With r²SCAN, we obtain for CsBrF (I4/mmm, tetragonal) an ion-clamped dielectric constant (r²SCAN) of 2.84. Calculations on PbAs2O6 (P-31m, trigonal) with r²SCAN yield an ion-clamped dielectric constant (r²SCAN) of 4.07. With r²SCAN, we obtain for RbSrBiO3 (P63, hexagonal) an ion-clamped dielectric constant (r²SCAN) of 3.52. Calculations on NaSnCl3 (Pna21, orthorhombic) with r²SCAN yield an ion-clamped dielectric constant (r²SCAN) of 3.63. Calculations on MgZrO3 (R3c, rhombohedral) with r²SCAN yield an ion-clamped dielectric constant (r²SCAN) of 4.02. Calculations on RbPbCl3 (Cmcm, orthorhombic) with r²SCAN yield an ion-clamped dielectric constant (r²SCAN) of 3.35. With r²SCAN, we obtain for RbTeO3 (R3m) an ion-clamped dielectric constant (r²SCAN) of 8.14. With r²SCAN, we obtain for KLiMgS2 (I-4m2, tetragonal) an ion-clamped dielectric constant (r²SCAN) of 3.49. With r²SCAN, we obtain for Mg3(BO3)2 (R-3c, rhombohedral) an ion-clamped dielectric constant (r²SCAN) of 2.85. Calculations on RbBiS2 (R-3m) with r²SCAN yield an ion-clamped dielectric constant (r²SCAN) of 6.87. Calculations on GeS (P213) with r²SCAN yield an ion-clamped dielectric constant (r²SCAN) of 9.43. In experiments on GeS (Pnma), the electronic permittivity is 14.8 (along c). With r²SCAN, we obtain for In(SH)S (Pmn21, orthorhombic) an ion-clamped dielectric constant (r²SCAN) of 5.50. With r²SCAN, we obtain for Na2MgSnTe4 (I-4) an ion-clamped dielectric constant (r²SCAN) of 5.59. Calculations on BaBiO2I (Cmcm, orthorhombic) with r²SCAN yield an ion-clamped dielectric constant (r²SCAN) of 4.47. With r²SCAN, we obtain for NbSe2I2 (C2/m, monoclinic) an ion-clamped dielectric constant (r²SCAN) of 6.87. With r²SCAN, we obtain for Cu2ZnB2Se5 (C2, monoclinic) an ion-clamped dielectric constant (r²SCAN) of 8.59. With r²SCAN, we obtain for SbCl2F (P-1, triclinic) an ion-clamped dielectric constant (r²SCAN) of 3.36. Calculations on KCd4P3 (R-3m) with r²SCAN yield an ion-clamped dielectric constant (r²SCAN) of 10.55. With r²SCAN, we obtain for WTeO6 (R-3) an ion-clamped dielectric constant (r²SCAN) of 5.32. With r²SCAN, we obtain for Ba2LaGaO5 (Ama2, orthorhombic) an ion-clamped dielectric constant (r²SCAN) of 4.06. Calculations on Rb2WO4 (Fd-3m, cubic) with r²SCAN yield an ion-clamped dielectric constant (r²SCAN) of 2.65. Calculations on TlH3S2 (Pmma) with r²SCAN yield an ion-clamped dielectric constant (r²SCAN) of 4.21. Calculations on Ta2NbN3S3 (P-1, triclinic) with r²SCAN yield an ion-clamped dielectric constant (r²SCAN) of 9.64. With r²SCAN, we obtain for Cu2P2SeS (P21, monoclinic) an ion-clamped dielectric constant (r²SCAN) of 13.73.